Simulation summary

## InAl5As3Sb3 (P3m1)
DFT-PBEsol results
c13: 32.26 GPa
c33: 114.3 GPa
c44: 27.51 GPa
VRH Poisson's ratio: 0.275
empirical Vickers hardness estimate: 4.704 GPa
speed of sound (longitudinal, polycrystalline): 4.810 km s⁻¹

## trigonal HfZrTiS6 (P312, #149)
optB88-vdW results
V/N: 21.2 Å³ per atom

## orthorhombic WMoRuCu (Pmm2, #25)
MACE-MPA-0 (machine-learned potential) results
bulk modulus K: 259 GPa

## rock-salt ZnO (Fm-3m), +1% uniaxial strain along [001]
AM05 results
V/N: 9.7 Å³ per atom
measured: unstrained ZnO (P63mc): volume 11.90 Å³/atom (293 K, diffraction)

## tetragonal YScCu2O2Te2 (P4mm, #99)
DFT (r2SCAN) results
V/N: 17.7 Å³ per atom

## tetragonal Sr2MnSnO6 (I4/m, #87), +1.2% (001) biaxial strain
DD-r²SCANH results
maximum local spin moment: 2.881 μ_B

## monoclinic TiB3 (C2/m, #12)
DFT (r2SCAN) results
average of the 12 shortest interatomic distances from the Ti site: 2.330 Å

## tetragonal Mg2CdZnTe4 (P-42m, #111)
DFT-PBEsol results
bulk modulus K: 41 GPa

## rhombohedral Ni2PtAg3Bi6 (R-3, #148), (0001) in-plane biaxial strain of +1%, no out-of-plane cell relaxation
DFT-PBEsol results
electronic DOS in a window of about ±0.4 eV centered on the Fermi energy: 0.418 states/eV per atom
ΔE vs. the undeformed cell: 2.739 meV/atom
average in-plane normal stress (+ tensile, − compressive): 1.846 GPa

## trigonal ScInGaN3 (P3m1, #156), at 6 GPa
DFT (r2SCAN) results
calculated smallest direct gap: 2.402 eV

## monoclinic AlTaO4 (C2/m, #12)
DFT-PBEsol results
V/N: 11.8 Å³ per atom
measured: volume 11.73 Å³/atom (diffraction)

## rhombohedral As2Sb2S3Se3 (R3m, #160)
r²SCAN+D3(BJ) results
hole effective mass (harmonic mean over directions): 0.572 m_0

## monoclinic Cu2HgSnSeTe3 (Cm, #8)
hybrid DFT (HSE06) results
remark: doubtful
calculated smallest direct gap: 0.362 eV

## hexagonal NaSnN (P63mc, #186)
PBEsol+D3 results
formation enthalpy: -0.20 eV atom⁻¹

## rhombohedral InGa5B2P8 (R3m, #160)
MACE-MPA-0 (machine-learned potential) results
c44: 32.03 GPa
VRH Poisson's ratio: 0.305
empirical Vickers hardness estimate: 5.374 GPa
speed of sound (longitudinal, polycrystalline): 5.662 km s⁻¹
isotropic aggregate V_S: 2.997 km s⁻¹
Debye characteristic temperature from elastic data: 372.5 K

## hexagonal NbAgAu (P63/mmc, #194)
MACE-MPA-0 (machine-learned potential) results
Hill-averaged shear modulus G_H: 52.66 GPa
Hill Young's modulus E_H: 142.1 GPa
c11: 249.9 GPa
c12: 120.7 GPa
c13: 89.86 GPa
c33: 310.9 GPa